Simulation summary

Crystal & Symmetry & Case & Functional & Result & observed \\
\hline
ScRh3B & Pm-3m & neutral Sc vacancy, 40-atom cell & rSCAN & DOS near E_F (about ±0.4 eV) 0.636 states/eV per atom & - \\
InGaAlAs3 & P3m1 & - & PET-OMat-S+D3(BJ) (machine-learned potential) & compression modulus 63 GPa & - \\
ordered Si0.5Ge0.5 (11-20) surface & R-3m & 7.9 Å film, hydrogen-capped & PET-OMAD-S (machine-learned potential) & excess energy per unit surface area vs. the bulk and free H2 molecules 0.214 J/m² & - \\
Fe2RuCo3Ni6 & Cm & - & PBEsol & mass density 9.589 g/cc; ⟨d_NN⟩ 2.451 Å; unit-cell parameter a 4.280 Å; unit cell dimension b 7.417 Å; c lattice constant 8.217 Å; conventional unit cell angle β 100.0 ° & - \\
ferroelectric LiTaO3 & R3c & neutral O vacancy, 40-atom cell, from the pure elements & SevenNet-0+D3(BJ) (machine-learned potential) & ΔE_f 6.19 eV & - \\
Ta2NbC3 & Immm & - & PBE & ΔH_f -0.65 eV atom⁻¹ & - \\
Ga2NP (11-20) surface & R3m & 3.5 Å film & PBE+D4 & E_vac − E_VBM 5.70 eV & - \\
GeS & - & sheet & PBEsol & E_vac − E_VBM 4.54 eV & - \\
θ-Al2Cu & I4/mcm & (100) surface, 12.0 Å film & PBEsol & E_vac − E_F 4.42 eV & - \\
ferrous sulfide & P4/nmm & ultrathin sheet, 1 layer & PBE & E_vac − E_F 4.83 eV & - \\
ordered Mg0.5Zn0.5O & P3m1 & - & r2SCAN & computed maximum bandgap in the neighbourhood of the Fermi energy 2.136 eV; computed energy gap between occupied and unoccupied states 2.136 eV & Mg0.5Zn0.5O (alloy, P63mc): band gap = 4.5 eV (film) \\
MgTe & Fm-3m & (001) surface, 11.9 Å film & HSEsol & computed VBM–CBM gap 1.38 eV & bulk MgTe (phase not stated): band gap = 3.5 eV (approximate) \\